DFT results

GaAlO3 (space group R32), -3.6% biaxial strain in the (11-20) plane by MACE-MPA-0 (machine-learned potential) => mean atomic volume 9 A^3/atom
In7N2P3As2 (space group Cm) by PBEsol => mean atomic volume 23 A^3/atom
TaNbWC$_{3}$ (space group P3m1), -1.5% [0001] uniaxial strain by PET-OMAD-S (machine-learned potential) => mean atomic volume 11 A^3/atom
MgCdW$_{2}$O$_{8}$ (space group P2) by PET-MAD-S 1.6+D3(BJ) (machine-learned potential) => mean atomic volume 12 A^3/atom
scheelite-type YCrO$_{4}$, +2% (001) biaxial strain by PET-OMat-S (machine-learned potential) => mean atomic volume 12 A^3/atom [expt.: unstrained YCrO4 (I41/amd): volume 13.17 Å³/atom (diffraction)]
TbP (space group I4/mmm) by SevenNet-l3i5 (machine-learned potential) => mean atomic volume 23 A^3/atom [expt.: TbP (Fm-3m): volume 23.00 Å³/atom (diffraction)]
NbAs2 (space group I4/mmm) by vdW-DF-C09 => mean atomic volume 17 A^3/atom [expt.: NbAs2 (C2/m): volume 18.01 Å³/atom (295 K, diffraction)]
LaMnSi2 (space group Cmcm), +1.2% biaxial strain in the (100) plane by PBE => mean atomic volume 19 A^3/atom [expt.: unstrained LaMnSi2 (Cmcm): volume 18.86 Å³/atom (293 K, diffraction)]
Ni2InSb (space group P4/mmm) by PBE => mean atomic volume 17 A^3/atom
BN (space group Fmm2) by optB88-vdW => mean atomic volume 9 A^3/atom [expt.: BN (F-43m): volume 5.91 Å³/atom (diffraction)]
marcasite-type RuP$_{2}$, at p = 8 GPa by SevenNet-l3i5 (machine-learned potential) => mean atomic volume 14 A^3/atom [expt.: RuP2 (Pnnm) at ambient pressure: volume 14.42 Å³/atom (diffraction)]
ordered Ge$_{0.25}$Si$_{0.75}$O$_{2}$ (space group C2), -1.5% [010] uniaxial strain by PBEsol => mean atomic volume 15 A^3/atom
La2Y2N3F3 (space group Pm), +1.6% uniaxial strain along [001] by PBE => mean atomic volume 17 A^3/atom
IrPt$_{3}$Si$_{4}$ (space group Pm), -2% [001] uniaxial strain by PBE => mean atomic volume 15 A^3/atom
Lu2MoN2O2 (space group P-6m2), at 2.5 GPa by CHGNet 0.3.0 (machine-learned potential) => mean atomic volume 13 A^3/atom
ZrNb$_{2}$CrN$_{4}$ (space group Cm) by MACE-MPA-0 (machine-learned potential) => mean atomic volume 11 A^3/atom
TaVO$_{5}$ (space group P2$_{1}$/m), +2% (100) biaxial strain by PET-OMAD-S (machine-learned potential) => mean atomic volume 13 A^3/atom [expt.: unstrained TaVO5 (Pnma): volume 16.19 Å³/atom (diffraction)]
W3MoS8 (space group P-6m2), -1.2% biaxial strain in the (0001) plane by GFN1-xTB (tight binding) => mean atomic volume 17 A^3/atom
Zn3STe2 (space group C222), -1.2% biaxial strain in the (001) plane by PBE => mean atomic volume 27 A^3/atom
Cu$_{2}$InGaSe$_{4}$ (space group Ama2) by PBE => mean atomic volume 24 A^3/atom
AuLaSSe (space group Amm2), at p = 1 GPa by CHGNet 0.3.0 (machine-learned potential) => mean atomic volume 23 A^3/atom
Na6CS (space group P-6m2) by PET-OMat-S (machine-learned potential) => mean atomic volume 22 A^3/atom
Ru$_{4}$HfNbSi$_{4}$ (space group P4/mmm) by PBEsol => mean atomic volume 15 A^3/atom
MgSnCSe (space group R3m) by LDA => mean atomic volume 21 A^3/atom